compound, symmetry, case, functional, remark, calculated band gap [eV], expt.
tetragonal Au2CaSi2(100), No. 139, 12.9 Å thick film, HSE06, -, 0.00, -
monoclinic Cl2CoS2, No. 12, -, GGA-PBEsol, -, 0.41, -
CsNaHgTe2, I-4m2, -, GW (G0W0@r2SCAN), -, 1.36, -
Hf2S, P63/mmc, "(11-20) surface, 8.4 Å film", HSE06, -, 0.00, -
tetragonal Cu3InSe4(100), No. 121, 5.6 Å thick film, HSE06, -, 1.27, -
cubic NbW(111), No. 227, 7.4 Å thick film, HISS, -, 0.00, -
tetragonal CSb2Sc2Y2(100), No. 139, 8.9 Å thick film, HSE06, -, 0.00, -
wolframite-type FeVO4, P2/c, "(001) surface, 4.8 Å film", HSE06, not the ground state, 3.17, "bulk FeVO4 (phase I, P-1): band gap 2.1 eV"
tetragonal GeTi2(101), No. 140, 3.9 Å thick film, r²SCAN, -, 0.00, -
CuGeAsSe, R3m, "(11-20) surface, 7.9 Å film", HSE06, -, 0.91, -
trigonal Cl6LiRbSn(11-20), No. 149, 9.7 Å thick film, GGA-PBEsol, -, 1.36, -
monoclinic CoGe4Ir2(001), No. 12, 11.1 Å thick film, r²SCAN, -, 0.00, -
PdCuAsO, P4/nmm, -, vdW-DF3-opt1, -, 0.00, -
rhombohedral BiSbSe2Te, No. 160, "free-standing 2D crystal, 1 monolayer", HSE06@PBE, -, 1.34, "bulk BiSbSe2Te (alloy, R-3m): band gap 0.16 eV (300 K, onset of infrared transmittance)"
TiNi2Cu, Pmmn, "(100) surface, 8.3 Å film", AM05, -, 0.00, -
ST12 Ge(100), -, "H-passivated thin film, t = 14.8 Å", rMS-RPBEl, -, 1.07, -
cubic NiPdSnZr(110), No. 216, 4.5 Å thick film, HSE06, -, 0.00, -
tetragonal CdHgS2, No. 123, -, HSE06, -, 0.00, -
monoclinic Pt5S2Se2, No. 7, -, HSE06, -, 0.00, -
tetragonal As5GaIn4, No. 82, -, HISS, -, 0.82, "In0.8Ga0.2As (alloy, zinc blende, F-43m): band gap 0.52 eV (film, 300 K, photoluminescence)"
In2Ga3N3As2, Cm, -, HISS, -, 0.00, -
tetragonal Br2Cl4Cs2Sn(100), No. 139, 11.3 Å thick film, r²SCAN, -, 2.70, -
Zn3SeTe2, Cc, "(010) surface, 18.8 Å film", r²SCAN, -, 1.94, -
ScPd5Ag2, I4/mmm, "(100) surface, 4.0 Å film", r²SCAN, -, 0.00, -